| compound | symmetry | case | method | remark | result | measured |
|---|---|---|---|---|---|---|
| CuSnO2 | P4mm | - | rVV10 | doubtful | unit-cell edge length c 4.328 angstrom | - |
| HfTaNbN₃ | #44 | under 8 GPa pressure | optB88-vdW | - | density of states N(E) averaged over approximately EF ± 0.2 eV 0.331 states/eV per atom | - |
| rutile WO₂ | - | +1.6% equibiaxial strain in (001) | SCAN | - | volume per atom 11.2 Å^3/atom | unstrained WO2 (P21/c): volume = 11.09 Å³/atom (diffraction) |
| In₃Hg₅O₄ | #8 | - | r2SCAN | - | calculated Eg 0.00 eV | - |
| Hf₃NbO₈ | #115 | - | r2SCAN | - | volume per atom 10.8 Å^3/atom | - |
| HfTiO₄ | #7 | - | MACE-MPA-0 (machine-learned potential) | - | formation energy per atom -3.44 eV per atom | HfTiO4 (orthorhombic alpha-PbO2 type, disordered, Pbcn): formation enthalpy = -2034 kJ/mol, or -3.513 eV/atom (powder, 298 K, oxide-melt solution calorimetry with tabulated oxide enthalpies) |
| CuS | P42/mmc | +3% biaxial strain in the (001) plane, other dimensions held | PBEsol | - | mean NN distance 2.304 angstrom; minimum first-shell distance around S 2.304 angstrom; maximum first-shell bond length around sulfur 2.304 angstrom | - |
| tetragonal ZrO₂ | - | -1% [100] uniaxial strain | HSE06@PBE | - | calculated Eg 6.08 eV | unstrained ZrO2 (tetragonal, P42/nmc): band gap = 5.8 eV |